Calculated properties

crystal	space group	system	theory	remark	result	expt.
cubic ordered SrTe0.75S0.25	Pm-3m	+1% uniaxial strain along [001]	PBE0	-	theoretical lowest direct band-gap energy E_dir 3.472 eV	-
monoclinic Y4N2STe2	C2/m	-1.6% uniaxial strain along [001]	PET-MAD-S 1.6 (machine-learned potential)	-	V/N 24.0 Å³ per atom	-
Mo2Ga3Si	Fdd2	on the lattice of V2Ga3Si	r²SCAN	-	average DOS within approximately ±0.4 eV of the Fermi level 0.333 states/eV per atom	-
cubic NbSTe	F-43m	-	SevenNet-0 (machine-learned potential)	doubtful: the cell is unstable against strain in DFT	shear modulus (VRH average) 8.43 GPa; polycrystalline Young's modulus (Hill) 23.47 GPa; C11 47.75 GPa; C12 30.42 GPa; C44 8.28 GPa; Poisson's ratio ν_H in the Hill approximation 0.392	-
monoclinic CoNiAlSi2	P2/c	-	EV93	-	average DOS within approximately ±0.4 eV of the Fermi level 0.231 states/eV per atom	-
HoSe	I4/mmm	+2% uniaxial strain along [100]	LDA	-	net magnetic moment μ 0.00 μ_B/atom	-
rhombohedral La2Ni17	R-3m	on the lattice of La2Fe17	PBEsol	-	net magnetic moment μ 0.36 μ_B/atom	-
SrCdGe2As4	P1	-	HSE06	doubtful: it includes the strain energy of another functional's geometry	heat of formation -0.33 eV atom⁻¹	-
tetragonal Mo2RuCo	P4/mmm	-	vdW-DF-cx	-	average DOS within approximately ±0.2 eV of the Fermi level 0.903 states/eV per atom; mean Fermi speed 4.942 10⁵ m/s	-
trigonal Sr3Li2Zn2Sb4	P-3m1	-	PBEsol	-	V/N 26.8 Å³ per atom	-
In2Ga4Te5Se	Cm	-	LDA	-	conduction-band effective mass 0.15 m_e	-
tetragonal Sc5RuPd4	P4/mmm	-	PBEsol	-	K_0 131 GPa	-
monoclinic PbGe3Si14C2	Pm	+1% biaxial strain in the (100) plane	PET-MAD-S 1.6 (machine-learned potential)	-	V/N 19.8 Å³ per atom	-
orthorhombic SrTaNO2	Pmc21	+2% uniaxial strain along [010], other dimensions held	PBEsol	-	conduction-band effective mass 0.56 m_e	-
rhombohedral magnesium gallate	R3m	-	LDA	-	theoretical energy band gap 2.61 eV	-
tetragonal Na2CuPS4	I-42m	-	MACE-MPA-0 (machine-learned potential)	-	lowest optical phonon frequency at Γ (imaginary shown as negative) 67.99 cm^-1	-
orthorhombic B3N2P	Fmm2	at 1 GPa	HSE06+D3(BJ)	-	onset of the high-absorption region (α ≥ 10/μm) 3.247 eV; spectral reflectance at 589 nm 20.12 %; real part of the complex refractive index at 589 nm 2.627; extinction coefficient k at 589 nm 0.001; real part of the complex refractive index at 193 nm 1.946; extinction coefficient k at 193 nm 0.907	-
β-acetonitrile (MeCN)	-	at 1 GPa	HSE06+D3	-	lattice parameter a 5.807 Å; length of lattice vector b 5.088 Å; cell parameter along the c axis 7.548 Å; D_calc 1.223 g/cm³; average nearest-neighbor distance ⟨d_NN⟩ 1.111 Å; shortest N–neighbor distance in the first coordination shell 1.154 Å	C2H3N (Cmc21): a = 6.187, b = 5.282, c = 7.887 Å (206 K, diffraction, on the paper's own axes)
Ag5Tl3	C2/m	-	HISS	doubtful: the cells may differ in a second way, such as a distortion that only some of them made, so their differences needn't come from the stated change	average DOS within approximately ±0.2 eV of the Fermi level 0.228 states/eV per atom	-
monoclinic MgAg2MnO4	P2/m	-2.25% biaxial strain in the (001) plane	mBJ	-	maximum local spin moment 2.572 μ_B	-
anatase titanium dioxide	-	+2.25% shear strain between [001] and [100]	r²SCAN	-	theoretical energy band gap 2.53 eV	unstrained TiO2 (anatase, I41/amd): band gap = 3.2 eV (bulk)
MnP-type palladium monogermanide	Pnma	-	HSE06	-	V/N 16.0 Å³ per atom	volume = 15.75 Å³/atom (diffraction)
tetragonal Ru8Si	I4/mmm	+1.2% uniaxial strain along [110]	PBEsol	-	V/N 13.4 Å³ per atom	-
BaCuSeF	P4/nmm	-	HSE06	-	theoretical lowest direct band-gap energy E_dir 2.623 eV; hole effective mass m_h* harmonically averaged over directions 0.725 m_e	band gap = 3.0 eV (298 K, bulk sample, undoped)
BaLaTi2O6	P4/mmm	-	r²SCAN	-	lattice parameter a 3.974 Å; cell parameter along the c axis 7.907 Å; D_calc 6.222 g/cm³; average nearest-neighbor distance ⟨d_NN⟩ 2.134 Å; shortest Ti–neighbor distance in the first coordination shell 1.953 Å; largest Ti–ligand distance in the first coordination shell 2.001 Å	-
hexagonal PtZn2Ge	P63/mmc	-1.5% biaxial strain in the (0001) plane	LDA	-	theoretical energy band gap 0.00 eV	-
cubic NbCoCu4	F-43m	on the lattice of NbIrCu4	MS1	-	average DOS within approximately ±0.2 eV of the Fermi level 0.626 states/eV per atom; degree of spin polarisation around E_F 2.18 %; maximum local spin moment 1.738 μ_B	-
tetragonal CoRu2Ni3GeSi5	P4mm	-	MACE-MPA-0 (machine-learned potential)	-	K_0 171 GPa	-
NaYIn2Cl6	R3	-	PET-OMat-S (machine-learned potential)	-	K_0 14 GPa	-
orthorhombic NbIrSi	Pnma	on the lattice of ZrIrSi	r²SCAN	-	average DOS within approximately ±0.4 eV of the Fermi level 0.400 states/eV per atom; shear modulus (VRH average) 98.61 GPa; polycrystalline Young's modulus (Hill) 249.8 GPa; Poisson's ratio ν_H in the Hill approximation 0.267; v_L (polycrystal) 5.354 km/s; polycrystalline transverse sound velocity 3.020 km/s	-
monoclinic CsScH2P2O8	P21/c	+4.5% uniaxial strain along [100]	HSEsol+SOC	-	theoretical energy band gap 6.78 eV	-
triclinic TaV3B4	P-1	-	r²SCAN	-	D_calc 8.132 g/cm³; average nearest-neighbor distance ⟨d_NN⟩ 2.024 Å; lattice parameter a 5.322 Å; length of lattice vector b 5.338 Å; cell parameter along the c axis 6.219 Å	-